How well do first-principles methods describe LiYb2InGe2 (Pnma)?

Volume
- calculated, r²SCAN: 21.56 Å³/atom
- experiment: 22.01 Å³/atom (200 K, diffraction)